Calculated properties

According to PET-MAD-S 1.6 (machine-learned potential), Al3As2Sb (space group #156) has a GH of 34.53 GPa, a VRH-averaged elastic modulus E of 87.12 GPa, a C11 of 110.6 GPa, a C12 of 37.61 GPa, a C13 of 31.29 GPa and a C33 of 126.8 GPa. Experimentally, Ag (Fm-3m) has a C44 of 46.1 GPa (single crystal), a Poisson's ratio of 0.38 (fcc), a longitudinal speed of sound of 3.71 km/s, a transverse speed of sound of 1.6 km/s (0.99 fine) and a Debye temperature of 215 K (representative value). According to GGA-PBE, fcc silver has a C44 of 41.45 GPa, a Poisson's ratio (Hill) of 0.365, a longitudinal sound speed in the polycrystalline material of 3.577 km s⁻¹, a S-wave velocity of the polycrystalline material of 1.649 km s⁻¹ and a θD^el of 211.9 K. According to PET-MAD-S 1.6+D3(BJ) (machine-learned potential), Ga4TeSe2S (space group P3m1) has a heat of formation of -0.6 eV atom⁻¹. According to SevenNet-0 (machine-learned potential), TaMoCo6 (space group #123) (remark: without LO-TO splitting) has a highest optical phonon frequency at Γ of 220 cm-1. According to GGA-PBE, SmCo2Sn4 (space group #63) has a cell length a of 16.10 Å, a lattice parameter b of 6.201 Å and a lattice constant c of 5.819 Å. According to GGA-PBE, SnCd3Zn2O6 (space group #156) has a volume of 16 Å3/atom. At the HSE level, Si6Ge5Sn (space group #156) (remark: doubtful: the step to a band edge, which was taken from another method's bands, may not hold here) shows a computed band gap of 0.7 eV. According to PBE+D3(BJ), PbHgSeTe (space group #186) has a heat of formation of -0.1 eV atom⁻¹. According to PET-MAD-S 1.6 (machine-learned potential), ordered Ge0.5Sn0.5S0.5Te0.5 (space group #123) (external pressure of 8 GPa) has a volume of 24 Å3/atom. When unstrained SiC (F-43m) is measured, the volume is 10.35 Å³/atom (diffraction). At the GGA-PBEsol level, 3C-silicon carbide ((001) plane strained biaxially by +3%) shows a volume of 11 Å3/atom. According to PET-MAD-S 1.6+D3(BJ) (machine-learned potential), a 2D sheet of WSTe (in-plane strain: -0.5%, biaxial) has a strain-induced change in total energy of 0.789 meV per atom and an average in-plane stress (tensile positive) of -0.806 N/m. According to r²SCAN, a 2D sheet of BiSbSe2Te has a lowest optical-branch frequency at the BZ center (negative for an imaginary mode) of 44.25 cm-1. In experiments on TlInS2 (monoclinic layered, C2/c), the smallest direct gap is 2.28 eV (300 K, optical measurements). At the HSE06@PBE level, TlSe-type TlInS2 (space group I4/mcm) shows a computed min. direct gap of 1.420 eV. According to GGA-PBE, ZrTaCN (space group #160) ((0001) plane strained biaxially by +3%) has an out-of-plane strain ε⊥ for the (0001) orientation of -2.190 %. At the GGA-PBEsol level, ordered ZnS0.5Se0.5 (space group #156) shows a static relative permittivity of 9. According to SCAN, cubic PbZrO3 (space group Pm-3m) has a computed band gap of 2.7 eV. According to HSE, Cs2ClBr (space group P4/mmm) has a computed min. direct gap of 6.106 eV. At the GGA-PBEsol level, ordered InP0.25As0.75 (space group #25) ((001) plane strained biaxially by -1.2%) shows a volume of 27 Å3/atom. According to HSE06@PBE, ordered GaSe0.25S0.75 (space group #156) ((0001) plane strained biaxially by +1.5%) has a computed band gap of 1.9 eV. At the GGA-PBE level, Fe3NiB4 (space group Cm) (-1% uniaxial strain along [100]) shows an average DOS within approximately ±0.2 eV of the Fermi level of 0.623 states/eV per atom, a spin polarization P close to the Fermi level of -19.42 %, a largest local spin magnetic moment μ_spin of 1.051 Bohr magnetons, a strain-induced change in total energy of 0.625 meV per atom and a uniaxial stress (+ tensile, − compressive) of -2.567 GPa. According to r²SCAN, ordered W0.25Mo0.75 (space group #65) has a lowest optical-branch frequency at the BZ center (negative for an imaginary mode) of 105.0 cm-1. According to GGA-PBEsol, Ti7IrSi8 (space group Pm) (-0.5% biaxial strain in the (001) plane) has a cell length a of 4.916 Å, a lattice parameter b of 3.671 Å, a lattice constant c of 12.66 Å, a mass density of 5.469 g/cm³, an average nearest-neighbor distance of 2.460 Å and a minimum first-shell coordination distance d_min of Ti of 2.497 Å. According to GGA-PBEsol, Nb2CIn MAX phase (space group #194) has a lowest optical-branch frequency at the BZ center (negative for an imaginary mode) of 68.22 cm-1. In experiments on unstrained Sb2Te3 (rhombohedral, R-3m), the band gap is 0.3 eV. According to HSE, antimony telluride (Sb2Te3) (space group #166) ((0001) plane strained biaxially by +2%) has a computed band gap of 0.0 eV. According to DFT-LDA, AlGaO3 (space group R-3) has an effective mass of electrons of 0.31 m₀. At the GGA-PBEsol level, Ge2BiGa3S8 (space group C222) shows an average DOS within approximately ±0.4 eV of the Fermi level of 0.217 states/eV per atom. At the WC level, K4CdP2 (space group R-3m) shows a computed min. direct gap of 0.870 eV. According to GFN1-xTB (tight binding), ordered Sn0.25Ge0.625Si0.125 (space group #160) ((0001) plane strained biaxially by -3%) has a volume of 25 Å3/atom. According to GGA-PBEsol, GeSi2 (space group Imma) (at 4.5 GPa) has a maximum distance from Si to its first-shell neighbors of 2.369 Å and a relative volume variation of -4.611 %. According to PBE+D3(BJ), VReSe4 (space group #187) has an average DOS within approximately ±0.2 eV of the Fermi level of 0.775 states/eV per atom, a spin polarization P close to the Fermi level of -3.17 % and a largest local spin magnetic moment μ_spin of 0.470 Bohr magnetons. According to GGA-PBEsol, L12 PdCu3 (space group Pm-3m) has a heat of formation of -0.1 eV atom⁻¹. At the DFT-LDA level, LuPtNiSi2 (space group #107) shows a volume of 15 Å3/atom.